At the evGW0@r2SCAN level, monoclinic Zr4S7Se (space group #8) shows a theoretical smallest direct gap of 1.910 eV.
At the DFT-LDA level, a neutral Si monovacancy (next to 2 Ge and 2 Si) in orthorhombic Si2GeSn (space group #25) (biaxially strained by +1.5% in the (001) plane (tetragonal {001}), cell of 32 atoms, relative to the elemental phases) (remark: doubtful: it includes the strain energy of another functional's geometry) shows a defect formation energy of 2.75 eV.
At the vdW-DF level, the tetragonal Ca4Ir (001) surface (space group #141) (6.1 Å thick film) shows a work function of 1.72 eV.
At the optPBE-vdW level, the orthorhombic Mn5Ge (100) surface (space group #65) (7.4 Å thick film) (remark: doubtful) shows a density of states within about 0.2 eV of the Fermi level of 1.072 states/eV per atom, a spin polarisation near the Fermi level of 15.13 % and a largest spin moment on one atom of 2.304 μB.
At the HISS level, the (010) surface of Ta11W (space group Cmmm) (6.9 Å film) (remark: doubtful: it includes the strain energy of another functional's geometry) shows a surface energy of 2.87 J/m².
According to GGA-PBEsol, a neutral Hg vacancy in BeHgGeSe4 (space group I-4) (35-atom cell, from the pure elements) (remark: doubtful) has a defect formation energy of 2.39 eV.
According to HSE06 hybrid DFT, the (001) surface of PtNiZn3 (space group C2/c) (8.6 Å film) has a work function of 4.75 eV.
According to HSE06 hybrid DFT, monoclinic Ac4CuAg3O4SeS3 (space group #8) has a mean distance from Cu to its 6 nearest neighbours of 2.669 Å and a mean distance from Ag to its 6 nearest neighbours of 2.752 Å.
According to PET-OMat-S (machine-learned potential), orthorhombic Nb2WRuO8 (space group #65) has a shear modulus (Hill average) of 68.64 GPa, a Young's modulus (Hill average) of 187.1 GPa, a Poisson's ratio (Hill average) of 0.363, a longitudinal speed of sound in a polycrystal of 6.767 km/s, a transverse speed of sound in a polycrystal of 3.139 km/s and an elastic Debye temperature of 461.1 K.
According to r2SCAN meta-GGA, Cd substituting for Co in TiCoSi (space group P-62m) (1 in 9) has a lattice constant a of 6.025 Å, a lattice constant c of 3.717 Å, a mean distance from the doped site to its 12 nearest neighbours of 2.738 Å and a change in volume per atom of 3.243 %.
According to TM, a freestanding sheet of monoclinic SnGeS2Se2 (space group #8) (4-layer stack) (remark: doubtful) has an ionization potential of 5.32 eV.
According to r2SCAN+SOC, the monoclinic ThTlTe2Br (001) surface (space group #11) (9.1 Å thick film) has an ionization potential of 5.95 eV.
At the PET-MAD-S 1.6 (machine-learned potential) level, monoclinic Cd2ZnNAs (space group #11) shows a volume of 17.7 Å³ per atom.
According to HSE06 hybrid DFT, a Hf atom occupying a Lu lattice site in cubic BaLu2O4 (space group #227) (dopant: Hf, 12.5%) has a theoretical widest gap near the Fermi level of 4.227 eV and a theoretical gap between filled and empty levels of 0.000 eV.
According to vdW-DF3-opt1, the tetragonal NbRhPtCu (100) surface (space group #119) (7.8 Å thick film) has a theoretical band gap of 0.00 eV.
Experiment gives Li2TiTeO6 (Pnn2) a band gap of 3.67 eV. According to HSE06 hybrid DFT, Li2TiTeO6 (space group R3) has a theoretical widest gap near the Fermi level of 4.035 eV and a theoretical gap between filled and empty levels of 4.035 eV.
At the HSEsol level, orthorhombic Ta3B4 (space group #71) shows a density of states within about 0.4 eV of the Fermi level of 0.227 states/eV per atom.
At the r2SCAN meta-GGA level, the (100) surface of Ba3Sr2Ca (space group Cmmm) (16.6 Å film) shows a mean distance to the nearest neighbour of 4.122 Å, a distance between the film's outermost nuclei of 13.78 Å and a shortest distance between two atoms of 3.982 Å.
According to r2SCAN+D3(BJ), orthorhombic ZrIBr2 (space group #38) has a theoretical widest gap near the Fermi level of 1.106 eV and a theoretical gap between filled and empty levels of 0.288 eV.
According to HSE06 hybrid DFT, a Pb atom occupying an In lattice site (next to 4 As) in monoclinic In6As5Sb (space group #5) (sublattice concentration 1/24) (remark: doubtful: it includes the strain energy of another functional's geometry) has a substitution energy of 1.17 eV.
According to r2SCAN meta-GGA, Ti4CN3 (space group P2/c) has a lattice constant a of 5.217 Å, a lattice constant b of 6.017 Å, a lattice constant c of 5.212 Å, a density of 5.287 g/cm³, a mean distance to the nearest neighbour of 2.103 Å and a β of the conventional cell of 109.5 °.
According to PBEsol+D3(BJ), the tetragonal Na2TlPO4 (100) surface (space group #121) (14.1 Å thick film) has a theoretical band gap of 2.24 eV.
At the r2SCAN+D3(BJ) level, H substituting for O (site 1 of 2) in MgAl2TiO6 (space group R3) (1 in 24) shows a substitution energy of 5.68 eV.
According to HSE06 hybrid DFT, a neutral In monovacancy in cubic HfMn4In (space group #216) (24-atom supercell) (remark: doubtful) has a net spin moment of the cell of 53.23 μB.